Calculated properties

In [Cmcm] by SevenNet-0 (machine-learned potential) (remark: doubtful: it relaxed to a cell whose proportions differ from the given one's by over 8%) => cell volume per atom 27.7 Å^3/atom; vs measured: In (I4/mmm): volume 26.14 Å³/atom (diffraction)